Formula	Symmetry	Case	Functional	Calculated minimum direct energy gap [eV]	observed
sillimanite (Al2SiO5)	-	(100) in-plane biaxial strain of -0.8%	mBJ	7.358	unstrained Al2SiO5 (Pnma): band gap = 9.1 eV (single crystal, XPS valence edge plus core-level electron energy loss onset)
ZnMgO2	Cm	-	HSE06@PBE	3.468	ZnMgO2 (alloy, P63mc): band gap = 4.5 eV (film)
trigonal indium(III) sulfide	P-3m1	(0001) in-plane biaxial strain of +1%	HSE06@PBE	1.816	unstrained In2S3 (β, tetragonal, spinel type, I41/amd): smallest direct gap = 2.03 eV
cadmium selenite	Pnma	+3.38% [010]/[100] shear strain	HSE06@PBE	4.727	-
CdMgGeSiO6	R3	(0001) in-plane biaxial strain of +3%	PBE0@PBE	5.274	-
Al4Se3S	P3m1	on the lattice of Ga4Se3S	GW (G₀W₀@PBE)	2.926	-
SbB7N8	Cm	-0.75% uniaxial strain along [010]	GFN1-xTB (tight binding)	1.646	-
Mo4S6SeTe	Pm	-	GW (G₀W₀@PBE)	1.557	-